{"compound": "orthorhombic ordered W0.5Mo0.5N", "space_group": "#44", "system": "+3.6% isotropic strain within the (001) plane", "method": "PET-OMat-S (machine-learned potential)", "V/N [A^3/atom]": 10.7}
{"compound": "rhombohedral ordered Cd0.2Zn0.8S", "space_group": "#160", "method": "PET-OMAD-S (machine-learned potential)", "V/N [A^3/atom]": 20.3}
{"compound": "TiCoAl2", "space_group": "Fm-3m", "system": "on the lattice of FeCoAl2", "method": "MACE-MPA-0 (machine-learned potential)", "G_VRH [GPa]": 94.84, "Young's modulus (Voigt–Reuss–Hill average) [GPa]": 255.8, "elastic stiffness c11 [GPa]": 359.3, "elastic stiffness c12 [GPa]": 243.4, "elastic stiffness c44 [GPa]": 131.9, "Poisson's ratio from the Hill-averaged bulk and shear moduli": 0.349}
{"compound": "cubic NbMn2Al", "space_group": "#225", "method": "SevenNet-0 (machine-learned potential)", "V/N [A^3/atom]": 13.5}
{"compound": "orthorhombic AlNbO4", "space_group": "#60", "method": "r2SCAN+D3(BJ)-ATM", "remark": "without LO-TO splitting", "top zone-centre optical mode [cm⁻¹]": 863}
{"compound": "tetragonal Na3PS4", "space_group": "#114", "system": "P = 3 GPa", "method": "TASK", "calculated minimum direct energy gap [eV]": 3.102, "lab value": "Na3PS4 (P-421c) at ambient pressure: band gap 4.05 eV (powder, UV-vis diffuse reflectance)"}
{"compound": "orthorhombic InS", "space_group": "Pnnm", "system": "+4.5% shear strain between [100] and [001]", "method": "SevenNet-0 (machine-learned potential)", "remark": "doubtful: it relaxed to a cell whose proportions differ from the given one's by over 8%; without LO-TO splitting", "top zone-centre optical mode [cm⁻¹]": 279, "lab value": "unstrained InS (Pnnm): highest zone-centre phonon 317.6 cm⁻¹ (single crystal, 300 K, Raman scattering)"}
{"compound": "willemite-II Si3N4", "system": "-1.5% isotropic strain within the (111) plane", "method": "PBE0@PBE", "calculated minimum direct energy gap [eV]": 6.349, "lab value": "unstrained Si3N4 (γ, spinel, Fd-3m): band gap 5.05 eV (direct)"}
{"compound": "rhombohedral Eu2ZnAl3", "space_group": "#166", "method": "DFT-PBEsol", "maximum local spin moment [μB]": 6.529}
{"compound": "cubic FeMo7", "space_group": "#229", "method": "EAM (force field)", "V/N [A^3/atom]": 15.2}
{"compound": "P-AuBr", "system": "-4.5% [100] uniaxial strain", "method": "PBE+D3(BJ)", "calculated minimum direct energy gap [eV]": 1.461}
{"compound": "orthorhombic Ta2Nb2AsP3", "space_group": "#25", "system": "-2.4% [100] uniaxial strain", "method": "DFT (r2SCAN)", "cell parameter a [Å]": 3.269, "length of lattice vector b [Å]": 3.396, "c-axis lattice parameter [Å]": 11.59, "density ρ [g/cm^3]": 9.231, "mean nearest-neighbour distance [Å]": 2.534, "d_min(Ta–first shell) [Å]": 2.520}